DFT results

When a (010)-oriented Zn$_{2}$CdMgS$_{4}$ surface [Cm, monoclinic] (5.9 Å thin film) is calculated with DFT-PBEsol, the ionization potential (IP) is 6.15 eV.

When a 2D form of tungsten disulphide (WS$_{2}$) [P6$_{3}$/mmc, hexagonal] (1L) is calculated with DFT (LDA), the ionization potential (IP) is 5.67 eV. When WS2 (R3m) is measured, the ionisation energy is 5.74 eV (film, 1 layer).

When a (11$\bar{2}$0)-oriented ferroelectric LN surface [R3c, rhombohedral] (5.1 Å thin film) is calculated with DFT-PBE, the ionization potential (IP) is 6.46 eV.

We ran DFT-PBE on a (110)-oriented B1 scandium mononitride surface (9.6 Å thin film) and found that its ionization potential (IP) is 3.41 eV.

When a (110)-oriented beta-silicon carbide surface (H-terminated 9.2 Å slab) is calculated with optB88-vdW, the ionization potential (IP) is 5.33 eV.

We ran DFT-PBEsol on a 2D form of ZrHf$_{2}$S$_{6}$ and found that its ionization potential (IP) is 6.34 eV.

We ran DFT-r2SCAN on a (11$\bar{2}$0)-oriented ordered Ga$_{0.5}$Al$_{0.5}$P surface [P3m1, trigonal] (5.8 Å thin film) and found that its ionization potential (IP) is 5.97 eV.

We ran r2SCAN+D3(BJ) on a 2D form of HgPbTe$_{2}$ [R3m, rhombohedral] (1L) and found that its ionization potential (IP) is 5.43 eV.

When a (11$\bar{2}$0)-oriented ordered Na$_{0.75}$Li$_{0.25}$S surface [P$\bar{6}$m2, hexagonal] (4.3 Å thin film) is calculated with vdW-DF, the ionization potential (IP) is 3.77 eV.

We ran revPBE on the (010) facet of zirconium dioxide (ZrO$_{2}$) [Pca2$_{1}$, orthorhombic] (15.3 Å thin film) and found that its ionization potential (IP) is 6.87 eV.

When a (11$\bar{2}$0)-oriented wurtzite tin carbide surface (H-terminated 8.9 Å slab) is calculated with PBE+D3(BJ), the ionization potential (IP) is 4.57 eV.

When the (110) surface of fergusonite YNbO4 [C2/c] (9.5 Å film) is calculated with DFT-PBEsol, the ionization potential (IP) is 5.34 eV.

We ran DFT-PBEsol on a (11$\bar{2}$0)-oriented ordered In$_{0.8}$Ga$_{0.2}$As surface [R3m, rhombohedral] (4.2 Å thin film) and found that its ionization potential (IP) is 5.15 eV.

We ran DFT-PBE on the (11-20) surface of ScAlO3 [R-3] (5.1 Å film) and found that its ionization potential (IP) is 6.27 eV.

We ran DFT-PBE on the (100) surface of Mg3ZnO4 [I4/mmm] (10.7 Å film) and found that its ionization potential (IP) is 4.75 eV.

We ran optB88-vdW on a (11$\bar{2}$0)-oriented rhombohedral AlBiO$_{3}$ surface [R3c, rhombohedral] (10.7 Å thin film) and found that its ionization potential (IP) is 6.10 eV.

When a (100)-oriented titania-B surface (17.6 Å thin film) is calculated with DFT-HSE06, the ionization potential (IP) is 8.48 eV. In experiments on TiO2 (anatase, I41/amd), the ionisation energy is 7.3 eV (valence band maximum relative to vacuum).

We ran rVV10 on a sheet of AlN [P-6m2] (1 layer) and found that its ionization potential (IP) is 5.39 eV. Measurements on AlN (P63mc) find an ionisation energy of 9.5 eV (air-exposed epitaxial film, unchanged after sputter and anneal, synchrotron ARUPS).

When a (11$\bar{2}$0)-oriented PbSn$_{4}$S$_{3}$Te$_{2}$ surface [R3m, rhombohedral] (8.6 Å thin film) is calculated with DFT-r2SCAN, the ionization potential (IP) is 4.70 eV.

When a sheet of Ga2SeS [R3m] (1 layer) is calculated with PBE+D3(BJ) (remark: doubtful), the ionization potential (IP) is 6.21 eV.

We ran DFT (LDA) on a 2D form of SnSb$_{2}$Te$_{4}$ [R$\bar{3}$m, rhombohedral] (1L) and found that its ionization potential (IP) is 5.02 eV.

We ran AM05 on a 2D form of GaTeCl and found that its ionization potential (IP) is 6.52 eV.

When the (11$\bar{2}$0) facet of lithium aluminum disulfide (LiAlS$_{2}$) [P3m1, trigonal] (9.4 Å thin film) is calculated with PBEsol+D3, the ionization potential (IP) is 5.84 eV.

When a (11$\bar{2}$0)-oriented CuPt-ordered Ga$_{0.5}$Al$_{0.5}$As surface (10.2 Å thin film) is calculated with DFT-PBE, the ionization potential (IP) is 5.14 eV.